HISS predicts that MnCo2Al (Fm-3m) has a magnetic moment of 1.89 μB/atom. As measured, MnCo2Al (Fm-3m) has a saturation moment per atom of 1.002 μB (polycrystal, 4.2 K, magnetisation at 70 kOe).

MACE-MPA-0 (machine-learned potential) predicts that TaVN (P31m) has an atomic volume of 12.1 Å^3/atom.